Calculated properties

| Crystal | Space group | System | Theory | Remark | Result | experiment |
|---|---|---|---|---|---|---|
| PtTiSi | Pnma | +0.8% biaxial strain in the (001) plane | PBE | - | min. optical phonon freq. at Γ (imag. as negative) 71.30 1/cm | - |
| GaAs | F-43m | on the lattice of GaP | SCAN | - | calculated electronic band gap 1.4 eV | unstrained GaAs (cubic, F-43m): band gap = 1.35 eV |
| ordered AlP₀.₅As₀.₅ | Cm | - | PBE+D3(BJ) | - | direction-averaged hole mass m_h (harmonic mean) 0.337 m0 | - |
| B2 NiMn | Pm-3m | +3% shear strain between [001] and [110] | PBEsol | - | average distance from each atom to its closest neighbor 2.449 Å; shortest Ni–neighbor distance in the first coordination shell 2.449 Å; d_max from Ni to its first coordination shell 2.519 Å | - |
| MgGeSe₃ | - | 2D sheet, on the lattice of CdGeSe3 | PBEsol+D3(BJ) | doubtful | electron work function 6.7 eV | - |
| β-BiI | C2/m | - | PBEsol+D3(BJ) | - | calculated electronic band gap 0.6 eV | band gap = 0.12 eV (at 316 K, by angle-resolved photoemission, on a single crystal) |
| rock salt bismuth monoselenide | - | - | PBEsol | - | DOS near E_F (about ±0.2 eV) 0.713 states/eV per atom; average v_F 9.902 10⁵ m/s | - |
| Co₃Mn | P4/mmm | - | r2SCAN | doubtful: it includes the strain energy of another functional's geometry | formation energy 0.2 eV atom⁻¹ | - |
| CdI2-type hafnium(IV) selenide | - | -1% uniaxial strain along [11-20] | r2SCAN+rVV10 | - | cell volume per atom 25 Å³ per atom | - |
| HgCd₂MgTe₄ | Cm | +1.2% uniaxial strain along [001] | PBEsol | - | d_max from Te to its first coordination shell 2.828 Å; mean strain normal to the load axis -0.401 % | - |
| ordered In₀.₇₅Ga₀.₂₅N | Pm | - | HSE03 | - | calculated direct band gap 0.868 eV | - |
| Ga₂La | Imma | - | r2SCAN | - | DOS near E_F (about ±0.2 eV) 0.572 states/eV per atom | - |
| MoReS4 | Pm | +1% uniaxial strain along [100], other dimensions held | r2SCAN+D3(BJ) | - | average distance from each atom to its closest neighbor 2.383 Å; shortest S–neighbor distance in the first coordination shell 2.366 Å; d_max from S to its first coordination shell 2.459 Å | - |
| gallium bismide (GaBi) | P4/nmm | - | PBEsol | - | formation energy 0.0 eV atom⁻¹ | - |
| ordered Ge₀.₂₅Si₀.₇₅O₂ | Cmmm | -1.6% biaxial strain in the (001) plane | PBE | - | m_e* 0.44 m0 | - |
| LiZnP | F-43m | +2.25% uniaxial strain along [110] | PBEsol | - | cell volume per atom 15 Å³ per atom | unstrained LiZnP (F-43m): volume = 16.08 Å³/atom (diffraction) |